First-principles data

compound	symmetry	theory	electronic contribution to the relative permittivity at the HSE06 level	expt.
TlGa2I3	P2_1/m, no. 11	HSE06, on the structure from r2SCAN+rVV10	7.44	-
LiBO2 (lithium metaborate)	Cmc2_1, no. 36	HSE06, on the structure from r2SCAN	2.40	-
Sr2CaHgB4O10	P-1, no. 2	HSE06, on the structure from r2SCAN	2.87	-
SnS2 (stannic sulfide)	R-3m, no. 166	HSE06, on the structure from r2SCAN+rVV10	6.43	SnS2 (P-3m1): electronic permittivity 7.6 (in the basal plane)
GdAuO3	Pbcm, no. 57	HSE06, on the structure from r2SCAN	4.94	-
MoTeSe	P6_3mc, no. 186	HSE06, on the structure from r2SCAN+rVV10	14.02	-
Li2BeSi4C8	Imm2	HSE06, on the structure from r2SCAN	4.18	-
CaNb2O6 (calcium metaniobate)	Pnma, no. 62	HSE06, on the structure from r2SCAN	4.63	-